DFT results

| Formula | Space group | System | Method | Remark | Incompressibility [GPa] | measured |
|---|---|---|---|---|---|---|
| NiPt4RuSi4 | Amm2 | on the lattice of RuPt4NiGe4 | r2SCAN | - | 143 | - |
| GaAl3N3P | Cm | - | PET-MAD-S 1.6 (machine-learned potential) | - | 159 | - |
| InNiCuMg | F-43m | - | PBEsol | - | 108 | - |
| KBrI6 | C2/m | - | SevenNet-l3i5+D3(BJ) (machine-learned potential) | - | 12 | - |
| Cd2Cu2Ba2O5 | C2/m | - | r2SCAN | - | 86 | - |
| Ag3RhLi4 | R-3m | - | PBEsol | - | 64 | - |
| NiLaO6Cl | P312 | - | r2SCAN | not the ground state | 147 | - |
| Ni9Co2Rh | P4/mmm | - | MACE-MPA-0 (machine-learned potential) | - | 219 | - |
| Ga2NiTa | P4/mmm | - | PET-OMat-S (machine-learned potential) | - | 152 | - |
| Ga3Ni2Mn | P4/mmm | - | PBEsol | not the ground state | 167 | - |
| Au7Al | Fm-3m | - | HSE06 | - | 147 | - |
| NiTa | Pnma | - | PET-OMat-S (machine-learned potential) | - | 200 | - |
| Pt2Ti5Ta | P-4m2 | - | PBEsol | - | 185 | - |
| Zr4Mo4SiGe3 | Pm | - | PET-OMAD-S (machine-learned potential) | - | 167 | - |
| RuMoNb2 | Fm-3m | - | PET-OMat-S (machine-learned potential) | - | 225 | - |
| In5PBi2Sb2 | I-4m2 | - | MACE-MPA-0 (machine-learned potential) | - | 41 | - |
| In2PdPt3 | P4/mmm | - | PET-MAD-S 1.6 (machine-learned potential) | doubtful: the cell is unstable against strain in DFT | 157 | - |
| Al4Ru5W | P4/mmm | - | PET-OMAD-S (machine-learned potential) | - | 221 | - |
| NiZrSi3 | Cmmm | - | PBEsol | - | 159 | - |
| Mo3Si2 | P4/mbm | - | r2SCAN | - | 243 | - |
| AlInSbAs | P3m1 | - | PET-MAD-S 1.6+D3(BJ) (machine-learned potential) | - | 55 | - |
| AlCo2Nb2 | Immm | - | SevenNet-0 (machine-learned potential) | - | 185 | - |
| rock-salt InN | Fm-3m | at 1 GPa | vdW-DF-C09 | - | 173 | InN (rock-salt, Fm-3m): bulk modulus 163 GPa (high-pressure phase, zero-pressure value, energy-dispersive XRD) |
| InPtZr | P-62m | - | MACE-MPA-0 (machine-learned potential) | - | 129 | - |
| NpSe | Pm-3m | - | PBEsol | - | 95 | NpSe (Fm-3m): bulk modulus 60 GPa |
| AlNaTe2 | I-42d | - | optPBE-vdW | - | 23 | - |
| Sn7Nb10 | P-31m | - | PET-OMat-S (machine-learned potential) | - | 144 | - |
| Ga4BAs4Sb | R3m | - | PET-MAD-S 1.6 (machine-learned potential) | - | 68 | - |
| Cu4La2P3 | I-4m2 | on the lattice of La2Pd4P3 | MACE-MPA-0 (machine-learned potential) | - | 62 | - |
| CuNaSe | Cmme | - | PBEsol | - | 24 | - |
| BiLuO3 | R3c | - | MACE-MPA-0 (machine-learned potential) | - | 83 | - |
| AlTi4N4 | I4/m | - | PET-OMat-S (machine-learned potential) | - | 213 | - |